First-principles data

With GGA-PBEsol, we obtain for orthorhombic In$_2$GaAs$_3$ (space group Imm2) an average volume per atom of 26.2 Å3/atom. With GGA-PBE, we obtain for tetragonal Na$_4$LiBr$_5$ (space group I4/mmm) a C33 of 39.44 GPa and a C44 of 10.60 GPa. Calculations on anti-NiAs-type NbN with r2SCAN+rVV10 yield an average volume per atom of 11.0 Å3/atom. When it is measured, the volume is 10.55 Å³/atom (diffraction). Calculations on trigonal GaVCGe (space group P3m1) (at 1.5 GPa) with GGA-PBEsol (remark: doubtful) yield an average volume per atom of 15.3 Å3/atom. Calculations on Sr2SeSO2 (space group Cc) with vdW-DF-C09 (remark: doubtful: it includes the strain energy of another functional's geometry) yield a ΔE vs. R3m order of -20.10 meV/atom. With GGA-PBEsol, we obtain for monoclinic TiSi$_2$O$_6$ (space group C2) (-1% biaxial strain in the (100) plane) (remark: without LO-TO splitting) a maximum zone-center phonon frequency (no LO-TO splitting) of 1084 cm⁻¹. With PET-OMAD-S (machine-learned potential), we obtain for HfTiN2 (space group P4/mmm) (remark: without LO-TO splitting) a maximum zone-center phonon frequency (no LO-TO splitting) of 571 cm⁻¹. With r²SCAN, we obtain for Ca2MgPdZn (space group Imm2) (remark: doubtful: it includes the strain energy of another functional's geometry) a ΔH$_f$ of -0.43 eV atom⁻¹.